At the PET-MAD-S 1.6 (machine-learned potential) level, O$_{2}$S (space group No. 46) shows a volume of 23.2 Å³ per atom. Measurements on O2S (Aea2) find a volume of 18.45 Å³/atom (143 K, diffraction).

According to PBEsol, Ga$_{2}$GeS$_{4}$ (space group No. 119) has a volume of 18.3 Å³ per atom.

According to HSE06, ordered AlSb$_{0.5}$P$_{0.5}$ (space group No. 122) (at 0.5 GPa) has a volume of 25.6 Å³ per atom.

At the PBEsol level, As$_{5}$Ir$_{5}$Ta$_{4}$ (space group No. 82) shows a volume of 18.8 Å³ per atom.

According to PET-MAD-S 1.6 (machine-learned potential), La$_{3}$N$_{6}$Ni$_{2}$ (space group No. 139) (remark: not the ground state) has a volume of 13.9 Å³ per atom.

At the r2SCAN level, AgAsLi$_{2}$S$_{3}$Se (space group No. 8) shows a volume of 21.5 Å³ per atom.

At the TM level, Al$_{2}$OSr$_{6}$ (space group No. 225) shows a volume of 32.3 Å³ per atom.

At the r2SCAN+D4 level, C$_{12}$H$_{10}$O$_{2}$ (space group No. 14) shows a volume of 9.9 Å³ per atom. Experimentally, it has a volume of 10.25 Å³/atom (150 K, diffraction).